Computed values

At the r²SCAN level, ZrMn₄Ni₁₅ (P4/mmm) shows a shear modulus of 95 GPa and a Young's modulus of 244 GPa.
According to r²SCAN, hafnium tin carbide MAX phase has a shear modulus of 94 GPa and a Young's modulus of 232 GPa. Experiment gives Hf2SnC (P63/mmc) a Young's modulus of 237 GPa.
At the r²SCAN+rVV10 level, Hf₂CuAs (P2₁/m) shows a shear modulus of 91 GPa and a Young's modulus of 228 GPa.
At the r²SCAN level, CuCd₂InS₄ (Pmn2₁) shows a shear modulus of 21 GPa and a Young's modulus of 57 GPa.
At the r²SCAN level, PrTh (R-3m) shows a shear modulus of 19 GPa and a Young's modulus of 50 GPa.
At the r²SCAN+rVV10 level, bismuth orthoborate (P2₁/c) shows a shear modulus of 35 GPa and a Young's modulus of 90 GPa.
At the r²SCAN level, divanadium carbide (P-3m1) shows a shear modulus of 98 GPa and a Young's modulus of 258 GPa.
According to GGA-PBEsol, rhenium monosilicide (P2₁3) has a shear modulus of 103 GPa and a Young's modulus of 274 GPa.
At the r²SCAN level, dysprosium(III) sulfide (Pnma) shows a shear modulus of 42 GPa and a Young's modulus of 108 GPa.
At the GGA-PBEsol level, ScZr₂Bi (Cmcm) shows a shear modulus of 33 GPa and a Young's modulus of 88 GPa.
At the r²SCAN level, Ca2Mg2Zn15 (R-3m) shows a shear modulus of 43 GPa and a Young's modulus of 109 GPa.
At the r²SCAN level, Rb2SnO3 (Cmcm) shows a shear modulus of 18 GPa and a Young's modulus of 48 GPa.
At the r²SCAN+rVV10 level, MgAg₃Sn (Cmcm) shows a shear modulus of 23 GPa and a Young's modulus of 63 GPa.
At the GGA-PBEsol level, BaSrCuSi (R3m) shows a shear modulus of 11 GPa and a Young's modulus of 27 GPa.
At the r²SCAN level, K₂Ba₂Te₂O₉ (P6₃/mmc) shows a shear modulus of 35 GPa and a Young's modulus of 90 GPa.
At the r²SCAN level, Nb2BeGe (P21/m) shows a shear modulus of 120 GPa and a Young's modulus of 296 GPa.